Calculated properties

formula	space group	case	method	average volume per atom [A^3/atom]	measured
C₂₆H₁₆O₂	P2₁/c, #14	P = 1 GPa	HSE06+D3	9	C26H16O2 (P21/c) at ambient pressure: volume 10.26 Å³/atom (296 K, diffraction)
cubic ScF₃	-	-	LDA	16	volume 16.15 Å³/atom (300 K, diffraction)
C₅H₄N₂O₂	P2₁/m, #11	-	MACE-MPA-0+D3(BJ) (machine-learned potential)	10	volume 10.17 Å³/atom (293 K, diffraction)
shcherbinaite (V₂O₅)	-	-	CHGNet 0.3.0+D3(BJ) (machine-learned potential)	13	volume 12.80 Å³/atom (292 K, diffraction)